Computed values

GeIn4STe6 (P-3m1) | r2SCAN+rVV10 | calculated band gap: 0.00 eV
Cd7SeTe6 (R3m) | r²SCAN | me*: 0.10 m_0
Cu2ZnSiS4 (Pc), +0.75% biaxial strain in the (001) plane | r²SCAN | lowest ω_opt(Γ) (< 0 if imaginary): 70.62 cm⁻¹ | relative permittivity εr (electronic contribution, averaged over directions): 6.737 | long-wavelength refractive index n∞ averaged over polarisation directions: 2.596
A15 Cr3Si, -3% (111) biaxial strain, out-of-plane dimension fixed | HSE | density of states within about 0.2 eV of the Fermi energy: 0.464 states/eV per atom | E_strained − E_unstrained: 44.97 meV atom⁻¹ | average in-plane stress (tensile positive): -23.53 GPa
CaIrSn (P4/nmm) | HSE (remark: without LO-TO splitting) | highest phonon wavenumber at q = 0 (without LO–TO splitting): 208 cm⁻¹
MoCo3 (I4/mmm), on the lattice of MoPt3 | GGA-PBEsol | average nearest-neighbor distance: 2.733 Å | mean distance d_avg of the 12 nearest atoms from the Co site: 2.764 Å
Pd2InAl (P4/mmm) | WC | formation energy: -0.72 eV atom⁻¹
Pd2CuSn4 (R-3m) | GGA-PBEsol | volume per atom: 20.4 A^3/atom
ordered In0.2Ga0.2Al0.6P (Imm2) | GGA-PBEsol | mh* (harmonic average over directions): 0.290 m_0 | modulus of rigidity (Hill average): 43.38 GPa | Young's modulus E in the Hill approximation: 110.7 GPa | polycrystalline Poisson's ratio ν (Hill average): 0.276 | calculated Vickers hardness (empirical relation): 6.551 GPa
K2SrSnTe4 (I-42m), -0.75% strain applied along the [100] axis | HISS+SOC | calculated minimum direct energy gap: 1.878 eV
SrWF6 (P312) | r2SCAN+SOC | volume per atom: 17.0 A^3/atom
LaY3P4 (Pm-3m) | r²SCAN | modulus of rigidity (Hill average): 58.63 GPa | Young's modulus E in the Hill approximation: 143.0 GPa | highest Γ-point phonon frequency of the simulation cell: 285.8 cm⁻¹ | E_mix (ref. LaP and YP, both Fm-3m): 41.75 meV atom⁻¹ | polycrystalline Poisson's ratio ν (Hill average): 0.220 | isotropic aggregate VP: 5.996 km s⁻¹
Mg3La (P63/mmc) | vdW-DF-cx | volume per atom: 27.0 A^3/atom [measured: Mg3La (Fm-3m): volume = 26.29 Å³/atom (diffraction)]
Hg3S2Se (Cmc2_1) | HSE | volume per atom: 27.1 A^3/atom
body-centered cubic V, -1.5% strain applied along the [111] axis | r2SCAN+rVV10 | out-of-plane (c-axis) ρλ product: 3.555 10⁻¹⁶ Ω m² | E_strained − E_unstrained: 0.581 meV atom⁻¹ | uniaxial stress σ (positive in tension): -0.603 GPa
Ca2Au3Ga (Pmm2) | GGA-PBEsol | lowest ω_opt(Γ) (< 0 if imaginary): 47.79 cm⁻¹
ordered CdSe0.25Te0.75 (Pm) | DFT-LDA | calculated band gap: 0.20 eV
LiMgBi (R-3m) | PET-OMat-S (machine-learned potential) | bulk modulus K: 28 GPa
CoNi2Ga3 (P4/mmm) | PET-OMat-S (machine-learned potential) | formation energy: -0.32 eV atom⁻¹
La4PAsBiSb (P2/m) | HSE | bulk modulus K: 63 GPa
LuGaAl2O6 (R3m) | r²SCAN | me*: 0.40 m_0
Li3InAl2Te6 (I-4) | optB88-vdW | mh* (harmonic average over directions): 0.424 m_0
Ti2TaCu6 (P6/mmm) | GGA-PBEsol | bulk modulus K: 169 GPa
ordered RuAl0.75In2.25 (P1), +2.4% (001) biaxial strain | r2SCAN+D3(BJ)-ATM | E_strained − E_unstrained: 12.17 meV atom⁻¹ | average in-plane stress (tensile positive): 3.710 GPa